Computed values

1. ordered In0.8Al0.2P0.6Sb0.4 (11-20) surface (R3m), 4.3 Å film: DFT-LDA EA 3.84 eV
2. InGaPAs (P3m1), (11-20) surface, 4.1 Å film: DFT (PBE) EA 3.65 eV
3. ordered Sn0.5Ge0.5Bi2Te4 (C2/m), freestanding sheet, 2 layers: rev-vdW-DF2 EA 4.53 eV
4. AlYO3 (11-20) surface (R-3c), 10.5 Å film: DFT (PBEsol) EA 2.47 eV
5. Li2GeO3 (Cmc21), (100) surface, 4.8 Å film: PBE+D3 EA 2.47 eV
6. ordered Mg0.5Cd0.5Se (10-10) surface (P63mc), 3.7 Å film: HSE06@PBE EA 3.39 eV
7. zinc-blende GaP (110) surface (F-43m), 5.8 Å film: r2SCAN meta-GGA EA 5.02 eV; vs measured: electron affinity 3.74 eV ((110) face, photoemission ionisation energy less the band gap)
8. ordered Sb2S1.5Se1.5, freestanding sheet: r2SCAN+rVV10 EA 4.39 eV